trigonal MgZn2O3 (P3m1), 33% unlike-species pairs, P3m1 ordering by rigid-ion Morse (force field) -> average volume per atom 12 Å^3/atom
rhombohedral BiAlSb2Te6 (R3m), ε_biax = +2.4% in the (0001) plane by optB88-vdW -> average volume per atom 34 Å^3/atom
monoclinic ZnV2O6 (C2), ε_biax = +0.8% in the (001) plane by PBE (remark: doubtful: this method may have relaxed the cell to another structure than the given one) -> average volume per atom 14 Å^3/atom
monoclinic Ge7SSe3Te3 (Cm) by r²SCAN -> average volume per atom 25 Å^3/atom
cubic Nb6AlSb (Pm-3) by PET-MAD-S 1.6 (machine-learned potential) -> average volume per atom 18 Å^3/atom
Mg3Y2As4 (P-43m), -0.75% biaxial strain in the (001) plane by PBE -> average volume per atom 29 Å^3/atom
monoclinic GaAl3P2As2 (Pm), uniaxially strained by +0.8% along [001] by PBEsol -> average volume per atom 22 Å^3/atom
Mn2FeCo (P4/mmm) by MEAM (force field) -> average volume per atom 12 Å^3/atom
ζ′-Au5Sn, ε_biax = +1.6% in the (10-10) plane by MACE-MPA-0 (machine-learned potential) -> average volume per atom 19 Å^3/atom; vs lab value: unstrained Au5Sn (R32): volume 17.88 Å³/atom (diffraction)
Ga2AlAs3 (Cc) by PBEsol -> average volume per atom 23 Å^3/atom
monoclinic Nb2TiVS8 (Cm), ε_biax = +3% in the (001) plane by PET-OMat-S (machine-learned potential) -> average volume per atom 23 Å^3/atom
trigonal Ga3AlP4 (P3m1), uniaxially strained by -2% along [0001] by rSCAN -> average volume per atom 20 Å^3/atom
orthorhombic FeCoNi2 (Pmm2), uniaxially strained by +1% along [001] by MACE-MPA-0 (machine-learned potential) -> average volume per atom 11 Å^3/atom
rhombohedral GdYO2 (R3m), ε_biax = +2% in the (0001) plane by PBE -> average volume per atom 20 Å^3/atom
rock-salt NbC (Fm-3m), +1.6% biaxial strain in the (001) plane by optB88-vdW -> average volume per atom 12 Å^3/atom; vs lab value: unstrained NbC (Fm-3m): volume 11.16 Å³/atom (diffraction)
trigonal BeCdNCl (P3m1), under 5 GPa pressure by MACE-MPA-0 (machine-learned potential) -> average volume per atom 16 Å^3/atom
tetragonal SnSi3Ge4 (I-42m) by MACE-MPA-0 (machine-learned potential) -> average volume per atom 23 Å^3/atom
Hg2ZnTe3 (Imm2), +0.75% biaxial strain in the (010) plane by Stillinger-Weber (force field) -> average volume per atom 32 Å^3/atom
monoclinic Pd7Ga3 (C2/m), ε_biax = -2% in the (001) plane by PET-OMAD-S (machine-learned potential) -> average volume per atom 14 Å^3/atom
orthorhombic MnFePtPd (Pmmm), under 2.5 GPa pressure by SevenNet-0 (machine-learned potential) -> average volume per atom 13 Å^3/atom
Ru3Al4 (Cm) by PBE -> average volume per atom 15 Å^3/atom
Sc2Al2BN5 (R3m) by PET-MAD-S 1.6 (machine-learned potential) -> average volume per atom 11 Å^3/atom
W3MoS8 (Pmm2), -2.4% biaxial strain in the (010) plane by CHGNet 0.3.0+D3(BJ) (machine-learned potential) -> average volume per atom 17 Å^3/atom
orthorhombic Ag3CuIn8 (C222), ε_biax = -1.5% in the (001) plane by r²SCAN -> average volume per atom 21 Å^3/atom